Sc₂InGaO₆ (space group R3), (0001) biaxial strain, ε = -0.75% by DFT-PBEsol -> energy difference ΔE with respect to the unstrained lattice 1.632 meV/atom, mean biaxial stress (tension positive) -2.837 GPa
TlCrV₂O₈ (space group P2₁/m) by PBE+U -> atomic volume 15 A^3/atom
β′-AgZn (space group Pm-3m) by DFT (LDA) -> atomic volume 15 A^3/atom [measured: volume = 15.72 Å³/atom (diffraction)]
KNiP3O9 (space group R3), +0.75% biaxial strain in the (11-20) plane by CHGNet 0.3.0 (machine-learned potential) -> atomic volume 15 A^3/atom [measured: unstrained KNiP3O9 (R3): volume = 14.58 Å³/atom (diffraction)]
Sc₄RuZnGa₂ (space group R-3m), -2.25% strain along the [0001] axis, no transverse cell relaxation by DFT-PBEsol -> mean nearest-neighbour distance 2.735 Å, minimum first-shell distance around Sc 2.697 Å, maximum distance from Sc to its first-shell neighbors 3.228 Å
WO₂, 2D sheet by revPBE -> lowest ω_opt(Γ) (< 0 if imaginary) 468.4 cm⁻¹
Sb₂Te₃, 2D sheet by r2SCAN+D3(BJ) -> me* 0.11 m₀
Ba₄Ti₃O₁₀ (space group Cmce), uniaxial strain ε = -1.2% along [010] by DFT-PBEsol -> maximum distance from Ba to its first-shell neighbors 2.843 Å, mean ε_trans 0.247 %
Rb2SnBrClI4 (space group I4mm) by DFT (r2SCAN) -> me* 0.31 m₀
In₅AlP₆ (space group P-4m2), uniaxial strain ε = -2.4% along [001] by HSE06@PBE -> theoretical E_gap 1.5 eV
Rb₃K₃Au₂O₂ (space group P-4m2), +2.4% strain along the [110] axis, no transverse cell relaxation by DFT-PBE -> theoretical E_gap 0.3 eV
Nb₂Se₃Te (space group P3m1) by DFT-PBE -> N(E) within ~0.2 eV of EF 0.873 states/eV per atom